Simulation summary

| compound | space group | system | lab value | method | remark | result |
|---|---|---|---|---|---|---|
| tetragonal Ta₅Si₃ | - | -3% biaxial strain in the (110) plane | - | PBE | - | strain normal to the (110) plane 2.195 % |
| orthorhombic W₂CuPt | Pmm2, orthorhombic | - | - | WC | - | density of states within about 0.2 eV of the Fermi level 0.536 states/eV per atom; mean Fermi velocity 4.038 10⁵ m/s |
| orthorhombic Sr₄ZrTi₃O₁₂ | Pmmm, orthorhombic | at 4 GPa | - | r2SCAN | - | computed smallest direct gap 2.654 eV |
| orthorhombic AlB₃P₄ | Imm2, orthorhombic | - | - | PBE+D3(BJ) | - | formation energy 0.25 eV/atom |
| trigonal ordered ZnSe₀.₅Te₀.₅ | P3m1, trigonal | -1% biaxial strain in the (11-20) plane | - | Stillinger-Weber (force field) | - | volume 25.4 Å³/atom |
| Sc4Al3N7 | Immm | +2.4% biaxial strain in the (001) plane | - | MACE-MPA-0 (machine-learned potential) | - | volume 10.7 Å³/atom |
| trigonal K₂RhF₆ | P3̄m1, trigonal | - | - | MACE-MPA-0 (machine-learned potential) | without LO-TO splitting | highest zone-center phonon frequency 539 cm-1 |
| cubic WO₃ | Pm3̄m, cubic | - | WO3 (P21/c): volume 13.24 Å³/atom (diffraction) | PBEsol | - | volume 13.7 Å³/atom |
| orthorhombic BiSbTe₃ | Pmc2₁, orthorhombic | - | - | PET-OMAD-S+D3(BJ) (machine-learned potential) | - | shear modulus (Hill average) 15.83 GPa; Young's modulus (Hill average) 41.67 GPa; Poisson's ratio (Hill average) 0.317; longitudinal speed of sound in a polycrystal 2.734 km/s; transverse speed of sound in a polycrystal 1.417 km/s; elastic Debye temperature 151.8 K |
| tetragonal FePt₂Pd | P4/mmm, tetragonal | - | - | r2SCAN | not the ground state | net magnetic moment 1.18 μB/atom |
| B2 IrAl | - | - | - | CHGNet 0.3.0 (machine-learned potential) | - | volume 13.7 Å³/atom |
| rhombohedral Hg₂AsBr | R3m, rhombohedral | - | - | LDA | doubtful | mean Fermi velocity 3.425 10⁵ m/s |
| tetragonal ordered GaP₀.₇₅As₀.₂₅ | P4̄m2, tetragonal | -1.6% biaxial strain in the (001) plane | - | r2SCAN+D3(BJ) | - | energy relative to the unstrained cell 5.080 meV/atom; mean in-plane stress, positive in tension -2.462 GPa |
| SnCO4 | Cc | +2% biaxial strain in the (001) plane, other dimensions held | - | PET-MAD-S 1.6+D3(BJ) (machine-learned potential) | - | energy relative to the unstrained cell 3.833 meV/atom; mean in-plane stress, positive in tension 2.474 GPa |
| Ni | - | started as fcc | band gap 0 eV (a metal, no gap) | PBE | - | computed band gap 0.00 eV |
| ordered TiS₁.₅Se₀.₅ | - | nanosheet | - | r2SCAN | - | mean distance to the nearest neighbour 2.440 Å; height between the outermost atoms 2.966 Å; lattice constant a 3.456 Å; lattice constant b 5.991 Å; mean distance from the Ti site to its 6 nearest neighbours 2.458 Å |
| WNbO4 | Cmmm | -0.5% uniaxial strain along [010] | - | LDA | - | volume 11.1 Å³/atom |
| trigonal ordered MoSe₁.₅Te₀.₅ | P3m1, trigonal | -3% biaxial strain in the (0001) plane | - | PET-OMAD-S+D3(BJ) (machine-learned potential) | - | lowest optical phonon at the zone centre (negative if imaginary) 33.08 cm⁻¹ |
| MoSeTe | - | nanosheet | - | LDA | doubtful | electron affinity 4.34 eV |
| rocksalt ZrN | Fm3̄m, cubic | +1% uniaxial strain along [001] | unstrained ZrN (Fm-3m): volume 11.99 Å³/atom (diffraction) | PBE | - | volume 12.2 Å³/atom |
| Cd4SSe2Te | P3m1 | +0.75% biaxial strain in the (0001) plane | - | Stillinger-Weber (force field) | - | volume 28.7 Å³/atom |
| cubic TlF | F4̄3m, cubic | - | - | PBE | doubtful | hole mass (harmonic mean over directions) 1.798 m_e |
| cubic Ba₂TiSnO₆ | Fm3̄m, cubic | +1.2% biaxial strain in the (001) plane | - | PBEsol | - | density 6.622 g/cm³; mean distance to the nearest neighbour 2.164 Å; shortest distance from O to its first shell of neighbours 1.954 Å; longest distance from O to its first shell of neighbours 2.100 Å; strain normal to the (001) plane -0.774 % |
| trigonal Al₅GaN₆ | P31m, trigonal | -4.5% uniaxial strain along [0001] | - | HSE06@PBE | - | computed band gap 5.03 eV |